TiRh3H (space group Pm-3m, No. 221) / r2SCAN / average volume per atom 11.6 A^3/atom
zinc blende AgO / r2SCAN / average volume per atom 15.7 A^3/atom; vs experimental value: volume 13.96 Å³/atom (diffraction)
NiHg4 (space group Im-3m, No. 229) / r2SCAN / average volume per atom 22.4 A^3/atom
BiAlB2S6 (space group P1) / r2SCAN+rVV10 / average volume per atom 23.9 A^3/atom
Cs2GeCl4 (space group Cmcm), no spin / r2SCAN+rVV10 / average volume per atom 33.9 A^3/atom
AuZn2 (space group Fd-3m, No. 227) / r2SCAN / average volume per atom 14.9 A^3/atom
BiCl3 (space group P6_3/m, No. 176) / r2SCAN / average volume per atom 26.7 A^3/atom; vs experimental value: BiCl3 (Pna21): volume 27.58 Å³/atom (diffraction)
V2TcRu (space group Fm-3m) / PBEsol / average volume per atom 13.2 A^3/atom